- CaPb3 (Pm-3m, #221): PET-OMAD-S (machine-learned potential) modulus of rigidity (Hill average) 15.19 GPa, Young's modulus (Voigt–Reuss–Hill average) 40.52 GPa, highest Gamma-point phonon wavenumber of the calculated cell 144.5 cm⁻¹, VRH Poisson's ratio 0.334, aggregate compressional wave velocity VP 2.524 km s⁻¹, polycrystalline shear wave velocity 1.261 km s⁻¹
- L12 Pt3Sn, 2 GPa: DFT (PBEsol) ρ(300 K) 51.4 μΩ-cm; vs measured: Pt3Sn (Pm-3m): resistivity = 162 μΩ cm (film, 60 nm, 295 K, DC transport on a Hall bar)
- NaInF2 (R-3m, #166): DFT (PBEsol) (remark: without LO-TO splitting) ω_max(Γ) 428 cm⁻¹
- Ca4SO3 (Pm-3m, #221): PET-OMAD-S (machine-learned potential) (remark: doubtful: the cell and its end members may not have kept one structure) excess enthalpy over a mechanical mixture of Fm-3m CaS and Fm-3m CaO 248.2 meV per atom
- ZrTaSi (Ima2): vdW-DF2 enthalpy of formation -0.42 eV atom⁻¹
- MoSi2-type Ti2Pd (I4/mmm, #139), biaxial ε∥ = +1.5%, (001) plane: DFT (PBEsol) lowest optical-branch frequency at the BZ center (negative for an imaginary mode) 152.4 cm⁻¹, basal-plane resistivity due to electron-phonon scattering at 300 K 14.36 μΩ-cm, phonon-limited electrical resistivity ρc at 300 K 19.63 μΩ-cm, electron-phonon coupling strength λ 0.284, electronic mean free path at T = 300 K 7.632 nm
- LuBi2O4Cl (P4/mmm): DFT (PBEsol) modulus of rigidity (Hill average) 42.04 GPa, Young's modulus (Voigt–Reuss–Hill average) 107.4 GPa, elastic modulus C11 181.0 GPa, elastic modulus C12 101.7 GPa, elastic modulus C13 33.86 GPa
- Nb3MoN4 (P-6m2, #187): DFT (PBEsol) density of electronic states g(E) within roughly 0.2 eV on either side of the Fermi level 0.263 states/eV per atom, modulus of rigidity (Hill average) 183.6 GPa, Young's modulus (Voigt–Reuss–Hill average) 468.5 GPa, elastic modulus C11 613.8 GPa, elastic modulus C12 230.6 GPa, elastic modulus C13 201.5 GPa